Computed values

[PET-OMAD-S (machine-learned potential)] Ta₂Pb₃O₈ [C2, #5]: volume per atom = 15.0 Å^3/atom
[DFT-PBE] NbTaK₂O₆ [P4/mmm, #123]: volume per atom = 13.1 Å^3/atom
[PET-OMAD-S (machine-learned potential)] NbTiSiGe [Pmmm, #47]: volume per atom = 15.5 Å^3/atom
[PBE+D3(BJ)] Bi₃TeSe₂ [P3̄m1, #164]: volume per atom = 30.4 Å^3/atom
[PET-OMat-S (machine-learned potential)] V₂Hf₃CN₄ [R3̄m, #166]: volume per atom = 10.7 Å^3/atom
[rev-vdW-DF2] orthorhombic perovskite rubidium niobate, +1.2% uniaxial deformation along [001]: volume per atom = 14.2 Å^3/atom; vs measured: unstrained RbNbO3 (Amm2): volume = 13.63 Å³/atom (300 K, diffraction)
[PET-OMAD-S (machine-learned potential)] Al₃P₂As [Imm2, #44], +1% uniaxial deformation along [001]: volume per atom = 21.3 Å^3/atom
[r2SCAN+D3(BJ)] Pt4S3Se5 [P3m1]: volume per atom = 20.2 Å^3/atom
[DFT-PBEsol] Cd2NbC2 [Imm2]: volume per atom = 18.6 Å^3/atom
[DFT-PBE] ordered Zr₀.₅Ti₀.₅N [R3̄m, #166]: volume per atom = 10.9 Å^3/atom
[DFT (r2SCAN)] V₅B₂Si [I4/mcm, #140], +2% uniaxial deformation along [001]: volume per atom = 11.2 Å^3/atom; vs measured: unstrained V5B2Si (I4/mcm): volume = 11.38 Å³/atom (diffraction)
[PBE+rVV10L] rock-salt indium(III) nitride [Fm3̄m, #225], under an applied pressure of 6 GPa: volume per atom = 12.5 Å^3/atom; vs measured: InN (P63mc) at ambient pressure: volume = 15.39 Å³/atom (diffraction)
[PET-MAD-S 1.6 (machine-learned potential)] Y2In3AlN6 [Cm]: volume per atom = 12.8 Å^3/atom
[rigid-ion Morse (force field)] Mg2SnSiO6 [R3], -3% uniaxial strain along [0001]: volume per atom = 10.1 Å^3/atom
[DFT (r2SCAN)] Ag2Se [I4/mmm]: volume per atom = 21.8 Å^3/atom; vs measured: Ag2Se (P212121): volume = 19.86 Å³/atom (290 K, diffraction)
[DFT-PBE] HfSr₂GeO₆ [Fm3̄m, #225]: volume per atom = 12.7 Å^3/atom